[HSE] CdHgZn2Te4 (P-4m2): calculated max. energy gap near EF = 1.304 eV, calculated ε(lowest unoccupied) − ε(highest occupied) = 1.304 eV
[PBEsol+DMFT] CrPd₁₄Te (P4/mmm), neutral palladium vacancy defect (Vac_Pd) (site 2 of 5), 32-atom supercell: largest screened d-shell local moment in the paramagnetic phase = 4.431 μB, largest instantaneous d-shell magnetic moment = 4.503 μB
[PBEsol+DMFT] TiNi₆Ge (P4/mmm), neutral germanium vacancy defect (Vac_Ge), 32-atom supercell: largest screened d-shell local moment in the paramagnetic phase = 0.137 μB, largest instantaneous d-shell magnetic moment = 1.607 μB
[WC] cinnabar-type HgTe, substitutional manganese on the mercury site (Mn_Hg), on 1 of 12 sublattice sites: total magnetic moment per cell = 4.999 μB, largest atomic spin magnetic moment = 4.190 μB
[r2SCAN+D3(BJ)] HfPt₂O₆ (10-11) (P-31m), 12.5 Å slab: ionization potential = 6.21 eV
[HSE] Sc₃Zn₄Si₂ (P-62m) (remark: doubtful: it includes the strain energy of another functional's geometry): formation energy from the elements = -0.60 eV per atom
[r²SCAN] MgZn₄S₄Se (100) (Imm2), 3.9 Å slab: conduction band minimum below the vacuum level = 3.02 eV
[r2SCAN+SOC] RuIr₂NiAl₄ (P4mm), substitutional copper on the iridium site (Cu_Ir) (14-fold site), on 1 of 8 sublattice sites: DOS within ~0.4 eV of EF = 0.292 states/eV per atom
[GGA-PBEsol] Y₅Cd (P4/mmm): DOS within ~0.4 eV of EF = 1.399 states/eV per atom, polycrystalline shear modulus in the Voigt-Reuss-Hill approximation = 23.96 GPa, Hill Young's modulus EH = 61.16 GPa, single-crystal elastic constant C11 = 76.42 GPa, single-crystal elastic constant C12 = 20.84 GPa, single-crystal elastic constant C13 = 38.42 GPa
[r2SCAN+SOC] Zr₅Ti₃Pd₂Au₂ (Imm2): formation energy from the elements = -0.43 eV per atom
[v2-sregTM] TaPd9Ga2 (P4/mmm): DOS within ~0.4 eV of EF = 0.476 states/eV per atom
[TASK] Pd₁₄AuBi (P4/mmm), neutral hydrogen interstitial (Hᵢ), 32-atom supercell: DOS within ~0.4 eV of EF = 1.191 states/eV per atom
[r²SCAN] Cu₂ZnGeSe₄ (I-4): volume = 21.8 Å^3/atom; vs measured: Cu2ZnGeSe4 (I-42m): volume 21.73 Å³/atom (diffraction)
[HSE03+SOC] TaPt₂ (110) (I4/mmm), 7.2 Å slab (remark: doubtful: it includes the strain energy of another functional's geometry): E_surf = 1.97 J/m2
[r2SCAN+D4] CdHg₂Zn₂Se₅ (100) (I-4m2), 8.3 Å slab: calculated Eg^dir = 1.255 eV
[BEEF-vdW] Ti₅VGa₆ (001) (Immm), 5.8 Å slab: DOS within ~0.2 eV of EF = 1.107 states/eV per atom